cubic rubidium sulfide / PBEsol0 / calculated band-gap energy: 3.6 eV
Pt2CuAl intermetallic (P3m1) / GGA-PBEsol / ρ(300 K): 6 micro-ohm cm
NiCu intermetallic (P4/mmm), on the lattice of AuCu / GGA-PBEsol / average distance from each atom to its closest neighbor: 2.669 Å / mean distance d_avg of the 12 nearest atoms from the Ni site: 2.725 Å
ordered ZnS0.5Te0.5 (P3m1) / GGA-PBEsol / V/N: 23 Å³ per atom
zirconium ruthenium carbide (Zr2RuC) (P6_3/mmc) / GGA-PBE / calculated band-gap energy: 0.0 eV
AlB2P3 (I-4m2) / PET-MAD-S 1.6 (machine-learned potential) / elastic constant C44: 112.3 GPa / Voigt-Reuss-Hill Poisson ratio ν_VRH: 0.198 / theoretical Vickers hardness (Hv, empirical model): 14.44 GPa / aggregate compressional wave velocity VP: 9.614 km s⁻¹ / shear sound speed (polycrystalline): 5.898 km s⁻¹ / elastic-constant Debye temperature TD: 799.5 K
CsRb3Pd2C4 (Cm) / GGA-PBE (remark: doubtful) / electron effective mass: 0.45 m₀
strontium molybdenum tungsten oxide (Sr2MoWO8) (I-4) / LDA (remark: doubtful) / electron effective mass: 2.99 m₀
NaN3 (R-3m) / LDA (remark: without LO-TO splitting) / top zone-centre optical mode: 2199 cm^-1
Li2AgIn intermetallic (F-43m) / PET-OMAD-S (machine-learned potential) (remark: without LO-TO splitting) / top zone-centre optical mode: 352 cm^-1
aluminum, -1% uniaxial strain along [001] / r²SCAN / ρ(300 K): 2 micro-ohm cm; vs experiment: unstrained Al (Fm-3m): resistivity 2.8 μΩ cm (293 K)
rutile-type osmium dioxide / PET-OMat-S (machine-learned potential) / V/N: 11 Å³ per atom; vs experiment: volume 10.75 Å³/atom (diffraction)
WC-type molybdenum phosphide, +4.5% biaxial strain in the (10-10) plane / GGA-PBEsol / ρ(300 K): 16 micro-ohm cm
SnGeSSe (R3m) / PET-OMat-S (machine-learned potential) / lowest zone-centre optic mode frequency (negative when imaginary): 63.13 cm^-1
Ge2Si (I4_1/amd) / GGA-PBEsol / calculated band-gap energy: 0.4 eV
zinc-blende aluminum phosphide, -1% biaxial strain in the (001) plane / PBEsol on HSE06 bands + spin-orbit coupling / orientation-averaged electron mobility at 300 K: 595.0 cm²/(V s) / 300 K electron mobility averaged within the strain plane: 519.0 cm²/(V s) / μe at 300 K (⊥ strained plane): 747.2 cm²/(V s) / orientation-averaged mobility of holes at 300 K: 133.7 cm²/(V s) / in-plane averaged hole mobility μh (strained plane, T = 300 K): 140.2 cm²/(V s) / p-type carrier mobility at 300 K, perpendicular to the plane of applied strain: 120.7 cm²/(V s); vs experiment: unstrained AlP (zincblende, F-43m): electron mobility 80 cm²/(V s) (300 K, high purity)
niobium, at 8 GPa / LDA (VWN) / calculated band-gap energy: 0.0 eV; vs experiment: Nb (Im-3m) at ambient pressure: band gap 0 eV (a metal, no gap)
rutile SnO2 (P42/mnm), at 1.5 GPa / LDA / electron effective mass: 0.20 m₀; vs experiment: SnO2 (P42/mnm) at ambient pressure: electron mass 0.3 m_e (density-of-states)
gold / r²SCAN / elastic constant C44: 26.14 GPa / isotropically averaged Drude plasma energy: 9.143 eV / direction-averaged ρλ: 8.508 10⁻¹⁶ Ω m² / Voigt-Reuss-Hill Poisson ratio ν_VRH: 0.443 / aggregate compressional wave velocity VP: 3.096 km s⁻¹ / shear sound speed (polycrystalline): 0.993 km s⁻¹; vs experiment: C44 42 GPa (fcc, 298 K), plasma energy 9 eV (Drude, interband term separate), Poisson's ratio 0.41 (293 K), longitudinal speed of sound 3.24 km/s (293 K, hard-drawn), transverse speed of sound 1200 m/s (293 K, hard-drawn)
sodium chloride, on the lattice of AgCl / HSE06@PBE / calculated minimum direct band gap: 6.850 eV; vs experiment: unstrained NaCl (Fm-3m): band gap 8.5 eV
CdZn2SSe2 (I-4m2) / PET-OMAD-S (machine-learned potential) / elastic constant C44: 32.21 GPa / Voigt-Reuss-Hill Poisson ratio ν_VRH: 0.328 / aggregate compressional wave velocity VP: 4.261 km s⁻¹ / shear sound speed (polycrystalline): 2.154 km s⁻¹ / elastic-constant Debye temperature TD: 252.8 K
TaMo intermetallic (Pm-3m) / GGA-PBEsol / V/N: 16 Å³ per atom
monteponite (cadmium oxide) / TPSS (remark: doubtful) / D(E) averaged from about 0.2 eV below to about 0.2 eV above EF: 0.033 states/eV per atom
magnesium lead sulfide (MgPb3S4) (Pm-3m) / GGA-PBE (remark: doubtful: it includes the strain energy of another functional's geometry) / formation energy referenced to the Fm-3m phases of PbS and MgS: 114.1 meV/atom